Calculated properties

Within PBE+U, K2FeNb5O15 (space group Cmmm) is found to have a V/N of 13.5 Å^3/atom.

MnTe (space group Cmcm, orthorhombic) was studied in DFT (PBEsol) (remark: doubtful), where its V/N equals 21.3 Å^3/atom. Experimentally, MnTe (P63/mmc) has a volume of 24.89 Å³/atom (diffraction).